Computed values

Compound	Symmetry	Case	Method	Remark	Result	experiment
GePd2Si	#4	-	HSE06	-	calculated band gap 0.00 eV	-
C5H10F6N2O4Se2	#14	-	r2SCAN-L	doubtful: it includes the strain energy of another functional's geometry	energy of formation -0.55 eV per atom	-
AgAsAuMnTe4	#82	-	PBEsol	-	density of states within about 0.2 eV of the Fermi level 0.251 states/eV per atom; spin polarisation near the Fermi level 83.12 %; largest spin moment on one atom 3.748 μB	-
Co4Sc2TiZr	#123	+2.4% biaxial strain parallel to (100)	r2SCAN	doubtful	volume 15.7 Å³ per atom	-
Ag2AlSbTe4	#5	-	PET-OMat-S (machine-learned potential)	-	energy of formation -0.17 eV per atom	-
ScTe	#194	+1.5% biaxial strain parallel to (10-10)	HSE06	-	volume 25.3 Å³ per atom	unstrained ScTe (P63/mmc): volume = 24.71 Å³/atom (293 K, diffraction)
AlLaZn	#186	-	PET-MAD-S 1.6 (machine-learned potential)	doubtful: it relaxed to a cell whose proportions differ from the given one's by over 8%	volume 23.9 Å³ per atom	-
Pb6Cd4Se4TeS5	Pm	-3% uniaxial strain along [100]	SevenNet-0 (machine-learned potential)	-	volume 26.8 Å³ per atom	-
CuO6SeSr2	#87	in the Sr2CuTeO6 lattice	r2SCAN	-	largest spin moment on one atom 0.614 μB	-
Nb2W3Pt	Cmmm	-	PBEsol+DMFT	-	largest lasting moment of a d shell in the paramagnet 0.069 μB; largest instantaneous moment of a d shell 1.690 μB; mass enhancement of the quasiparticles 1.016	-
Al4Cu2NiPt	#42	-	r2SCAN+rVV10	-	energy of formation -0.56 eV per atom	-
RhCo	Pm-3m	-	WC	-	net moment 1.49 μB per atom	-
Se3Ta2	#11	+0.75% biaxial strain parallel to (100)	r2SCAN	-	longest distance from Se to its first shell of neighbours 3.093 Å; strain normal to the (100) plane -0.484 %	-
AsCdP	#5	-	PET-OMat-S (machine-learned potential)	-	energy of formation -0.07 eV per atom	-
HfIr	#221	in the TiIr lattice	PBEsol	-	density of states within about 0.2 eV of the Fermi level 0.771 states/eV per atom; mean Fermi velocity 6.870 10⁵ m/s	-
GeSU	#139	-	MACE-MPA-0 (machine-learned potential)	-	energy of formation -0.98 eV per atom	-